DFT results

Calculations on TiCs4O4 in P21/c with r2SCAN yield an average volume per atom of 24.8 Å³/atom.
With r2SCAN, we obtain for TcKO3 in Cmmm a ρ_calc of 4.87 g/cm^3, a decomposition energy (negative if stable) of 35 meV per atom, a cohesive energy per atom of 4.89 eV atom⁻¹ and a N(EF) of 0.17 per eV per atom.
With r2SCAN, we obtain for the (110) Ag2CuTi surface in P4/nmm (slab: large) an E_ads(O) from r2SCAN of -3.26 eV.
Calculations on the (112) AlGdO3 perovskite surface with r2SCAN yield a surface energy of 1.58 J m⁻².
Calculations on GaCuBaNa2Si3 in Pmn21 with r²SCANh yield a calculated Eg of 0.88 eV.
Calculations on KBa7Cu4(AsO4)7(SO4) in Pm with r²SCAN+U yield a modulus of rigidity of 20 GPa and a Young's modulus of 55 GPa.
With PET-MAD corrected by r²SCAN, by classical dynamics, we obtain for Bi3YO6 in I-42m (element: O, temperature: 1200, vacancies: 2) a log₁₀ of the oxygen self-diffusion coefficient (or its upper limit) from molecular dynamics with a DFT-corrected interatomic potential at 1200 K with 2% of O sites vacant of -6.24 cm²/s and a log₁₀ σ_O (ionic, 1200 K, 2% of O sites vacant, value or upper limit) of -0.82 log₁₀ of S/cm.
Calculations on Al3InZn2Se8 in P1 with r²SCAN+rVV10 yield an E_form of -0.91 eV atom⁻¹.
Calculations on Tl2Ba5Mn5S12O48 in P2 with r²SCAN+U (remark: the magnetic order is undecided) yield a largest local moment of 4.30 μ_B, a μ_0M_s of 0.28 T and an E(lowest non-FM order) − E(FM) of 0.0 meV per magnetic atom.
Calculations on PdCu2O4 in C2/m with r2SCAN yield a bulk modulus K of 104 GPa.
Calculations on NiSrO2 in Pmmm with r²SCAN+U yield a ρ_calc of 5.50 g/cm^3 and a decomposition energy (negative if stable) of 154 meV per atom.
With a hybrid's calculation of manganese's light (HSE06 ΔSCF on r²SCAN+U's structure, scaled to measurement), we obtain for ordered Mg0.75Zn0.25O in I4/mmm an emission energy Eem of Mn²⁺ of 1.64 eV.